{"formula": "TiO2", "sg": "Ibam", "xc": "PBEsol", "remark": "without LO-TO splitting", "highest-frequency Γ mode without LO–TO splitting [1/cm]": 971, "lab value": "TiO2 (rutile, P42/mnm): highest zone-centre phonon = 826 cm⁻¹ (B2g, highest Raman-active mode)"}
{"formula": "ordered Si2.5GeSn0.5C", "sg": "R3m", "xc": "PET-MAD-S 1.6 (machine-learned potential)", "remark": "without LO-TO splitting", "highest-frequency Γ mode without LO–TO splitting [1/cm]": 755}
{"formula": "RbAlSi", "sg": "P63/mmc", "xc": "PBEsol", "remark": "without LO-TO splitting", "highest-frequency Γ mode without LO–TO splitting [1/cm]": 438}
{"formula": "α-silicon nitride", "case": "+4.5% biaxial strain in the (11-20) plane, other dimensions held", "xc": "PBEsol", "remark": "doubtful: the cell isn't fully relaxed; without LO-TO splitting", "highest-frequency Γ mode without LO–TO splitting [1/cm]": 930, "lab value": "unstrained Si3N4 (P31c): highest zone-centre phonon = 1034 cm⁻¹ (powder, Raman spectroscopy at room temperature)"}
{"formula": "Sc3Zn2Ga", "sg": "P-3m1", "case": "-0.8% biaxial strain in the (0001) plane", "xc": "PBEsol", "remark": "without LO-TO splitting", "highest-frequency Γ mode without LO–TO splitting [1/cm]": 244}
{"formula": "ordered Rb0.5Cs0.5CdAs", "sg": "P-3m1", "case": "on the lattice of RbCsZn2As2", "xc": "r2SCAN", "remark": "without LO-TO splitting", "highest-frequency Γ mode without LO–TO splitting [1/cm]": 274}
{"formula": "MoIr", "sg": "P4/mmm", "xc": "PBEsol", "remark": "without LO-TO splitting", "highest-frequency Γ mode without LO–TO splitting [1/cm]": 171}
{"formula": "YAlWO6", "sg": "P312", "xc": "r2SCAN", "remark": "without LO-TO splitting", "highest-frequency Γ mode without LO–TO splitting [1/cm]": 828}
{"formula": "Cs2PdF3Cl", "sg": "Amm2", "xc": "r²SCAN+D3(BJ)-ATM", "remark": "without LO-TO splitting", "highest-frequency Γ mode without LO–TO splitting [1/cm]": 503}
{"formula": "1T-tin diselenide", "case": "+3% uniaxial strain along [11-20]", "xc": "LDA", "remark": "without LO-TO splitting", "highest-frequency Γ mode without LO–TO splitting [1/cm]": 238}
{"formula": "AlB3As4", "sg": "R3m", "xc": "MACE-MPA-0 (machine-learned potential)", "remark": "without LO-TO splitting", "highest-frequency Γ mode without LO–TO splitting [1/cm]": 499}
{"formula": "Au4AgSn3", "sg": "Pmm2", "case": "+1% uniaxial strain along [001]", "xc": "r2SCAN", "remark": "without LO-TO splitting", "highest-frequency Γ mode without LO–TO splitting [1/cm]": 169}
{"formula": "CaGeIn4O8", "sg": "R3m", "xc": "SevenNet-0 (machine-learned potential)", "remark": "without LO-TO splitting", "highest-frequency Γ mode without LO–TO splitting [1/cm]": 581}
{"formula": "lutetium tantalate", "sg": "Cmc21", "xc": "r2SCAN", "remark": "without LO-TO splitting", "highest-frequency Γ mode without LO–TO splitting [1/cm]": 918}
{"formula": "KCa2InI6", "sg": "R3", "xc": "PET-MAD-S 1.6 (machine-learned potential)", "remark": "without LO-TO splitting", "highest-frequency Γ mode without LO–TO splitting [1/cm]": 180}
{"formula": "SrReF6", "sg": "R-3", "xc": "PBEsol", "remark": "without LO-TO splitting", "highest-frequency Γ mode without LO–TO splitting [1/cm]": 649}
{"formula": "PtZn2", "sg": "P-3m1", "xc": "HSE06", "remark": "without LO-TO splitting", "highest-frequency Γ mode without LO–TO splitting [1/cm]": 193}
{"formula": "BaSrBiF", "sg": "P4/nmm", "case": "on the lattice of BaCaBiF", "xc": "PET-MAD-S 1.6 (machine-learned potential)", "remark": "without LO-TO splitting", "highest-frequency Γ mode without LO–TO splitting [1/cm]": 224}
{"formula": "stannous chloride", "sg": "C2/m", "xc": "r²SCAN+rVV10", "remark": "without LO-TO splitting", "highest-frequency Γ mode without LO–TO splitting [1/cm]": 242}
{"formula": "CaCdAg4S4", "sg": "C2/m", "xc": "r2SCAN", "remark": "without LO-TO splitting", "highest-frequency Γ mode without LO–TO splitting [1/cm]": 265}
{"formula": "MoSi2C3", "sg": "P63mc", "xc": "HSE06", "remark": "without LO-TO splitting", "highest-frequency Γ mode without LO–TO splitting [1/cm]": 835}
{"formula": "C5N4", "sg": "R3c", "case": "at 1 GPa", "xc": "rVV10", "remark": "without LO-TO splitting", "highest-frequency Γ mode without LO–TO splitting [1/cm]": 2290}
{"formula": "ordered GaP0.2As0.6Sb0.2", "sg": "R3m", "case": "+2.25% uniaxial strain along [11-20], other dimensions held", "xc": "r2SCAN", "remark": "without LO-TO splitting", "highest-frequency Γ mode without LO–TO splitting [1/cm]": 352}
{"formula": "NaLiCdO2", "sg": "C2/m", "case": "+0.75% biaxial strain in the (001) plane", "xc": "HSE06", "remark": "without LO-TO splitting", "highest-frequency Γ mode without LO–TO splitting [1/cm]": 558}
{"formula": "IrCuIn4", "sg": "P4/mmm", "xc": "HSE06", "remark": "without LO-TO splitting", "highest-frequency Γ mode without LO–TO splitting [1/cm]": 172}
{"formula": "NiPt5Cu4Ga2", "sg": "C2/m", "case": "at 12 GPa", "xc": "r2SCAN", "remark": "without LO-TO splitting", "highest-frequency Γ mode without LO–TO splitting [1/cm]": 267}
{"formula": "Ti2Rh", "sg": "I4/mmm", "case": "-0.5% biaxial strain in the (100) plane", "xc": "PET-MAD-S 1.6 (machine-learned potential)", "remark": "without LO-TO splitting", "highest-frequency Γ mode without LO–TO splitting [1/cm]": 335}
{"formula": "rock-salt PbTe", "sg": "Fm-3m", "case": "+0.75% uniaxial strain along [110]", "xc": "PBEsol", "remark": "without LO-TO splitting", "highest-frequency Γ mode without LO–TO splitting [1/cm]": 45, "lab value": "unstrained PbTe (Fm-3m): highest zone-centre phonon = 31.69 cm⁻¹ (300 K, zone-centre TO phonon)"}
{"formula": "Ru3P2", "sg": "P-3m1", "xc": "MACE-MPA-0 (machine-learned potential)", "remark": "without LO-TO splitting", "highest-frequency Γ mode without LO–TO splitting [1/cm]": 372}
{"formula": "CaBiSe3", "sg": "C2/m", "case": "on the lattice of BaBiSe3", "xc": "PET-OMat-S (machine-learned potential)", "remark": "without LO-TO splitting", "highest-frequency Γ mode without LO–TO splitting [1/cm]": 201}
{"formula": "SrGaH5", "sg": "P21", "xc": "r2SCAN", "remark": "without LO-TO splitting", "highest-frequency Γ mode without LO–TO splitting [1/cm]": 1988}
{"formula": "m-zirconia", "case": "-2.4% uniaxial strain along [010]", "xc": "r2SCAN", "remark": "without LO-TO splitting", "highest-frequency Γ mode without LO–TO splitting [1/cm]": 761, "lab value": "unstrained ZrO2 (monoclinic, P21/c): highest zone-centre phonon = 753 cm⁻¹ (powder, Raman spectroscopy)"}